Computed values

crystal  symmetry  case  functional  remark  atomic volume [Å³/atom]  observed
TiZr2Ta5Si4  No. 35  -1% [010] uniaxial strain  DFT (PBEsol)  -  16.3  -
Sr2Pd5Cd5  P-6m2  +2.4% biaxial strain in the (0001) plane  DFT (PBE)  -  22.7  -
ScTiAl2O6  No. 146  -  SevenNet-l3i5 (machine-learned potential)  -  9.9  -
Pb3ZrTi2O9  Pm  -  DFT (PBEsol)  -  13.2  -
CdBiS2Cl  Pnma  -1% biaxial strain in the (100) plane  PET-OMat-S (machine-learned potential)  -  24.7  unstrained CdBiS2Cl (Pnma): volume = 23.76 Å³/atom (293 K, diffraction)
In8P3As5  No. 6  ordering with Pm symmetry, 42% of pairs unlike  GFN1-xTB (tight binding)  -  27.4  -
BaCaV2O6  No. 123  spin polarization neglected  DFT (PBE)  -  11.7  -
A7 elemental antimony  -  -  PET-OMAD-S (machine-learned potential)  -  29.8  volume = 29.99 Å³/atom (78 K, diffraction)
HgZn4S5  R3m  +0.5% uniaxial strain along [1-100]  Stillinger-Weber (force field)  -  20.8  -
WMoS2Se2  No. 156  -1% [11-20] uniaxial strain  DFT-LDA  -  18.1  -
Ti3Nb2N5  No. 166  +0.8% isotropic strain within the (10-10) plane  DFT (PBEsol)  -  9.9  -
Sr2NbTiO6  No. 123  -  MACE-MPA-0 (machine-learned potential)  -  13.0  -
AsSbSe3  No. 160  -  PBE+D3(BJ)  -  24.2  -
C2Si5  No. 160  -  GFN1-xTB (tight binding)  -  16.2  -
Ca5Sm2Fe4Sn13  No. 83  -  DFT (PBE)  -  24.7  -
zinc-blende ZnTe  -  -  PET-MAD-S 1.6 (machine-learned potential)  -  28.5  volume = 28.22 Å³/atom (diffraction)
Fe2PtPd3Ni2  No. 38  -  DFT (PBEsol)  -  13.0  -
LaPd3B  No. 221  pressurized to 16 GPa  DFT (PBE)  -  15.6  LaPd3B (Pm-3m) at ambient pressure: volume = 15.13 Å³/atom (diffraction)
NiAgCu  No. 156  -  DFT (PBEsol)  -  12.9  -
GeSi2N4  No. 11  -0.8% isotropic strain within the (001) plane  PET-MAD-S 1.6 (machine-learned potential)  -  10.9  -
Tl2SbBi  No. 123  -1% [001] uniaxial strain  DFT (PBEsol)  -  28.9  -
SrCaMn2Bi4  No. 99  +2.4% [100] uniaxial strain  DFT (PBEsol)  not the ground state  27.5  -
NbTaS4  No. 160  pressurized to 1.5 GPa  PBE+D3(BJ)  -  18.1  -
CrP  F-43m  -  DFT (PBEsol)  -  17.8  CrP (Pnma): volume = 12.47 Å³/atom (diffraction)